First-principles data

When Ga4InN5 [R-3m] (-1% biaxial strain in the (0001) plane) is calculated with GGA-PBEsol, the average electron effective mass is 0.23 mₑ. We ran LDA+SOC on alpha-Zr [P63/mmc] and found that its average DOS within approximately ±0.2 eV of the Fermi level is 1.054 states/eV per atom. When V2MoCo9 [R3m] is calculated with GGA-PBE, the unit cell dimension a is 5.017 angstrom and the lattice constant c is 18.23 angstrom. As measured, unstrained TiO2 (anatase, I41/amd) has a hole mass of 0.8 m_e. When TiO2 [P3221, trigonal] (under biaxial strain of +0.8% in the (0001) plane) is calculated with GGA-PBEsol (remark: doubtful), the hole effective mass (harmonic mean over directions) is 1.624 mₑ. We ran GW (G0W0 from PBE) on tetragonal PbTiO3 [P4mm, tetragonal] (same cell size and shape as BaTiO3) and found that its calculated electronic band gap is 3.35 eV. When TiNiCuAl [P4mm, tetragonal] is calculated with WC, the average DOS within approximately ±0.2 eV of the Fermi level is 0.844 states/eV per atom, the Fermi velocity averaged over the Fermi surface is 3.530 10⁵ m/s, the spin polarization near EF is 10.71 % and the largest local magnetic moment (spin contribution) is 0.279 μB. We ran GGA-PBE on Lu3PtNi3Cd8 [Fm-3m, cubic] and found that its mean atomic volume is 19.5 Å^3/atom. As measured, CdS (F-43m) has a highest zone-centre phonon of 246 cm⁻¹ (film, 4.1 nm, 100 K, in situ resonant Raman). When wurtzite CdS is calculated with LDA (remark: without LO-TO splitting), the highest phonon wavenumber at q = 0 (without LO–TO splitting) is 302 cm^-1.